First-principles data

[r2SCAN50] KNa2Sb in No. 160: calculated band gap = 2.38 eV [expt.: KNa2Sb (Fm-3m): band gap = 1.0 eV]
[PET-OMat-S (machine-learned potential)] Cs4Cu3Ag in Pmm2, +2% biaxial strain in the (001) plane, other dimensions held: lowest zone-center optical phonon frequency (negative if imaginary) = 17.50 cm⁻¹
[GGA-PBEsol] Y6NbO12 in R-3: near-Fermi-level density of states (DOS, window half-width ≈ 0.4 eV) = 0.554 states/eV per atom, Voigt–Reuss–Hill shear modulus = 64.45 GPa, E_VRH = 170.5 GPa, elastic modulus C11 = 254.3 GPa, elastic modulus C12 = 131.9 GPa, elastic modulus C13 = 99.13 GPa
[HISS] tetragonal scheelite bismuth vanadate, (110)-plane biaxial strain: +1.5%: calculated direct band gap = 3.959 eV
[GGA-PBEsol] hafnium germanate (HfGeO4) in No. 113: m_h* (harmonic average over directions) = 1.968 m0, Voigt–Reuss–Hill shear modulus = 113.5 GPa, E_VRH = 290.3 GPa, elastic modulus C11 = 282.5 GPa, elastic modulus C12 = 177.6 GPa
[GGA-PBEsol] Rb2LiIrO6 in No. 225: Voigt–Reuss–Hill shear modulus = 18.99 GPa, E_VRH = 50.41 GPa, elastic modulus C11 = 57.97 GPa, elastic modulus C12 = 44.11 GPa, elastic modulus C44 = 36.24 GPa
[GGA-PBEsol] In4GaP2Sb3 in R3m: formation energy = -0.09 eV atom⁻¹
[WC] sphalerite-type cadmium selenide, [110] axis strained uniaxially by -1%: E_strained − E_unstrained = 0.396 meV per atom, longitudinal stress in uniaxial tension (+) or compression (−) = -0.444 GPa
[r²SCAN] PdB in No. 129: density = 8.740 g/cm^3, average distance from each atom to its closest neighbor = 2.099 angstrom, lattice constant a = 2.909 angstrom, c = 5.265 angstrom, average distance from the Pd site to its 4 nearest neighbors = 2.140 angstrom
[MACE-MPA-0 (machine-learned potential)] TaMoCN in No. 31: Voigt–Reuss–Hill shear modulus = 111.3 GPa, E_VRH = 286.3 GPa, ν_H = 0.286, aggregate compressional wave velocity V_P = 5.617 km s⁻¹, polycrystalline transverse sound velocity = 3.076 km s⁻¹, Debye characteristic temperature from elastic data = 463.6 K
[GGA-PBEsol] ScRh2NiB in P4/mmm, +3% biaxial strain in the (110) plane, other dimensions held: calculated band gap = 0.00 eV
[GGA-PBEsol] TiCo2In in Fm-3m, on the lattice of HfCo2In (remark: without LO-TO splitting): highest phonon wavenumber at q = 0 (without LO–TO splitting) = 196 cm⁻¹
[GGA-PBEsol] InBi2Te in P-1: formation energy = -0.09 eV atom⁻¹
[r²SCAN] bismuth niobate (BiNbO4) in No. 15, +2% (001) biaxial strain, out-of-plane dimension fixed: lowest zone-center optical phonon frequency (negative if imaginary) = 39.80 cm⁻¹
[r2SCAN+rVV10] ZrHf2SSe5 in No. 156: conduction-band effective mass = 0.52 m0
[PET-OMat-S (machine-learned potential)] ZrScAg8 in No. 83: cell volume per atom = 18.3 Å³/atom
[TASK] ScGe2TaO6 in No. 38: calculated direct band gap = 4.217 eV
[r²SCAN] LuSbTe in No. 139: cell volume per atom = 27.4 Å³/atom
[GGA-PBEsol] orthorhombic lanthanum indate, [100] axis strained uniaxially by -2.25%: low-frequency dielectric constant = 26.8 [expt.: unstrained LaInO3 (orthorhombic perovskite, Pnma): static permittivity = 23.7 (single crystal)]
[DFT-LDA] HfSeH2 in No. 160: bulk modulus K = 125 GPa
[GGA-PBEsol] FePtNi2 in F222: magnetization M = 1.10 Bohr magnetons per atom
[HLE16] Cs3KAg4O4 in P1: m_h* (harmonic average over directions) = 3.706 m0
[rVV10] ordered MoPtSe3.5Te0.5 in No. 156: lowest zone-center optical phonon frequency (negative if imaginary) = 14.03 cm⁻¹
[r²SCAN] Nb5VCN5 in No. 156: resistivity ρ at 300 K = 26.2 μΩ-cm